When Sr substituting for K in rhombohedral KNbO3 (R3m) (25% Sr) is calculated with vdW-DF-cx (remark: doubtful), the total magnetization of the cell is 0.000 μB and the highest spin moment of any atom is 0.000 μB.

We ran DFT (PBE) on the (112̄0) facet of zinc silicon nitride (P3m1) (d_slab = 9.1 Å) (remark: doubtful: it includes the strain energy of another functional's geometry) and found that its surface formation energy is 0.9 J m-2.

When TiTaV₂O₈ (P2/m) is calculated with DFT (PBEsol), the volume per atom is 10 Å^3/atom.

We ran DFT (LDA) on Na₃SbSe₃ (P2₁3) and found that its calculated widest gap in the density of states around EF is 1.926 eV and its calculated HOMO-LUMO gap is 1.926 eV.

We ran PW91 on a substitutional Te impurity at the Se site (site 3 of 4) in ordered Mg₀.₂Zn₀.₈S₀.₂Se₀.₈ (Cm) (1 out of 12) (remark: doubtful: it includes the strain energy of another functional's geometry) and found that its substitution energy E_sub is 1.1 eV.

We ran DFT (PBE) on Al₃In₃P₄As₂ (Cm) and found that its calculated band gap is 1.1 eV.

When the (0001) facet of α-alumina (d_slab = 4.4 Å) is calculated with PW91, the electron affinity (EA) is 2.3 eV. Measurements on Al2O3 (phase not stated) find an electron affinity of 1.92 eV.

We ran DFT (r2SCAN) on ordered LiAl₀.₅Ga₀.₅O₂ (Pc) (remark: doubtful) and found that its hole effective mass mh* harmonically averaged over directions is 1.348 m_0.

When an ultrathin sheet of Sn₃SSe₅ (Cm) (1-layer slab) is calculated with PET-OMAD-S+D3(BJ) (machine-learned potential), the cleavage energy is 0.6 J m-2.

We ran hybrid DFT (HSE06) on magnesium tin nitride (R3m) and found that its calculated direct gap Eg,dir is 0.854 eV. Experiment gives MgSnN2 (alloy, Fm-3m) a band gap of 2.3 eV.

When neutral H in an interstitial position in ordered Zn₀.₅Cd₀.₅Al₂O₄ (F4̄3m) (cell size N_atoms = 28) is calculated with DFT (PBE) (remark: doubtful), the total magnetization of the cell is 0.124 μB and the highest spin moment of any atom is 0.024 μB.

When the (110) facet of rock salt lithium chloride (d_slab = 9.0 Å) is calculated with PBE+D3 (remark: doubtful: it includes the strain energy of another functional's geometry), the surface formation energy is 0.6 J m-2.

When a neutral Cs vacancy in Cs2HgGeCl6 (Amm2) (30-atom cell) is calculated with DFT (PBEsol), the average outward displacement of the defect's nearest neighbors is 0.076 Å and the maximum change in position of a host atom is 0.121 Å.

We ran MACE-MPA-0 (machine-learned potential) on ordered Hf₀.₅Zr₀.₅O₂ (Pmmn) and found that its volume per atom is 12 Å^3/atom.

When Hf₃Se₅S (P31m) is calculated with rev-vdW-DF2, the ΔEf is -1.5 eV atom⁻¹.

We ran DFT (r2SCAN) on HfZrGe2O8 (I-4) (remark: doubtful: it includes the strain energy of another functional's geometry) and found that its ΔEf is -2.9 eV atom⁻¹.